{"compound": "HgZn2Te3", "space_group": "Imm2", "method": "HSE06", "average volume per atom [Å³ per atom]": 30.9}
{"compound": "CuV₃O₈", "space_group": "P-1", "method": "r2SCAN", "K_0 [GPa]": 58}
{"compound": "La₄NdO₃", "space_group": "P6₃/mmc", "method": "r2SCAN", "mass per unit volume [g cm⁻³]": 6.86, "decomposition energy (negative if stable) [meV per atom]": 71, "Fermi-level density of states [per eV per atom]": 0.53}
{"compound": "B2 RhAl", "system": "(210) slab", "method": "PBEsol", "surface formation energy [J m⁻²]": 2.41}
{"compound": "NaBeP", "space_group": "P-6m2", "method": "r²SCAN+rVV10", "mass per unit volume [g cm⁻³]": 2.03, "decomposition energy (negative if stable) [meV per atom]": 24, "cohesion energy [eV/atom]": 3.41}
{"compound": "Ti3NbC4", "space_group": "I4/mmm", "method": "r2SCAN", "K_0 [GPa]": 278}
{"compound": "Se₂O₅", "space_group": "P2₁/c", "method": "HSE06+D3", "average volume per atom [Å³ per atom]": 15.2, "experimental value": "volume = 15.85 Å³/atom (diffraction)"}
{"compound": "Li₃Rh₂Ge", "space_group": "P-3m1", "method": "r2SCAN", "magnetic moment per atom [Bohr magnetons per atom]": 0.00}
{"compound": "SrLaMgTaO₆", "space_group": "Pc", "method": "Boltzmann equation in r²SCAN", "proportion of κ_L due to wave-like phonon tunnelling at room temperature (Boltzmann equation, r2SCAN) [%]": 13.70, "ratio of largest to smallest principal lattice thermal conductivity at room temperature from the phonon Boltzmann equation at the r²SCAN level": 1.19, "lowest directional κ_L at room temperature (r2SCAN, phonon BTE) [W/(m·K)]": 3.15, "average frequency-normalised phonon linewidth at room temperature (Boltzmann transport, r2SCAN) [%]": 2.78, "directionally averaged lattice contribution to the thermal conductivity at room temperature (DFT, r2SCAN) [W/(m·K)]": 3.5}
{"compound": "Li₆BeO₄", "space_group": "P4₂/nmc", "method": "r2SCAN", "K_0 [GPa]": 103}
{"compound": "orthorhombic YF3", "space_group": "Pnma", "system": "(121) surface", "method": "r2SCAN", "surface formation energy [J m⁻²]": 0.85}
{"compound": "Hf3V4O16", "space_group": "P-1", "system": "no spin", "method": "r²SCAN+U", "ΔH_f [eV/atom]": -2.91}
{"compound": "LuBeCrO₄", "space_group": "Pnma", "method": "r2SCAN", "G-modulus [GPa]": 68, "Young modulus [GPa]": 180}
{"compound": "Zn₂GaAsS₂", "space_group": "Cmc2₁", "system": "carriers: electrons", "method": "a model fitted to full electron-phonon transport (PBEsol, on bands fitted to HSE06's)", "optimized power factor S²σ for electron doping (directional mean, model calibrated on full matrix elements) [μW/(cm K²)]": 6.2}
{"compound": "IrInAs", "space_group": "F-43m", "system": "(111) surface", "method": "r2SCAN", "surface formation energy [J m⁻²]": 0.72}
{"compound": "Fe₂Rh", "space_group": "I4/mmm", "method": "r2SCAN", "average volume per atom [Å³ per atom]": 12.8}